[HSE06] CaGeO₃ wollastonite, substitutional silver on the calcium site (site 3 of 3), 1 of 6 replaced: calculated max. energy gap near EF = 2.433 eV, calculated HOMO-LUMO gap = 1.803 eV, total magnetic moment per cell = 1 Bohr magnetons, largest single-site spin moment (m_max) = 0.514 Bohr magnetons
[HISS] Al₂MnWO₈ (aluminum manganese tungsten oxide) [Cmmm], substitutional gallium on the aluminum site, 1 of 4 replaced: calculated max. energy gap near EF = 2.615 eV, calculated HOMO-LUMO gap = 2.615 eV, total magnetic moment per cell = 6 Bohr magnetons, largest single-site spin moment (m_max) = 2.774 Bohr magnetons
[DD-r2SCANH] LaTaO₄ (lanthanum tantalum oxide) [Cmc2₁]: calculated max. energy gap near EF = 5.835 eV, calculated HOMO-LUMO gap = 5.835 eV
[HSE03] Ca₂PbI₆ (calcium lead iodide) [P-31m], neutral calcium monovacancy, 27 atoms per supercell: calculated max. energy gap near EF = 4.016 eV, largest single-site spin moment (m_max) = 0.000 Bohr magnetons
[r²SCAN] In₂Ga₃P₂Sb₃ [Cm], substitutional magnesium on the indium site (next to 2 P and 2 Sb), 1 of 6 replaced: calculated max. energy gap near EF = 0.374 eV, calculated HOMO-LUMO gap = 0.000 eV
[GGA-PBEsol] Cu2ZnSnS4 [P-42c], Al substituting for Sn, 1 in 4 (remark: doubtful): calculated max. energy gap near EF = 0.289 eV
[SCAN] GaAl₅P₃Sb₃ [Pmm2], neutral aluminum monovacancy (next to 4 P), 24 atoms per supercell (remark: doubtful: the moment doesn't fit the electron count, so bands are partly filled on this k-mesh): calculated max. energy gap near EF = 0.625 eV, calculated HOMO-LUMO gap = 0.000 eV
[CAM-B3LYP] NiTi₂O₅ (nickel titanium oxide) [Cmcm]: calculated max. energy gap near EF = 6.318 eV, calculated HOMO-LUMO gap = 6.318 eV, largest single-site spin moment (m_max) = 1.726 Bohr magnetons
[HSE06] AgAl3As2Se2 [P-4m2], S substituting for Se, 1 in 8: calculated max. energy gap near EF = 2.062 eV, calculated HOMO-LUMO gap = 2.062 eV
[HSE06] CaV2O5 [Pmmn], In substituting for V, 1 in 8 (remark: not the ground state; doubtful): calculated max. energy gap near EF = 1.860 eV
[rVV10] Sn₃O₄ (tin oxide) [P2₁/c]: calculated max. energy gap near EF = 2.062 eV, calculated HOMO-LUMO gap = 2.062 eV [measured: Sn3O4 (P21/c): band gap = 2.46 eV (powder, nanostructure, UV-vis diffuse reflectance)]
[HSE06] Cd₂Zn₃Se₅ (cadmium zinc selenide) [I-4m2], substitutional copper on the zinc site (site 1 of 2), 1 of 9 replaced: calculated max. energy gap near EF = 1.565 eV, calculated HOMO-LUMO gap = 0.000 eV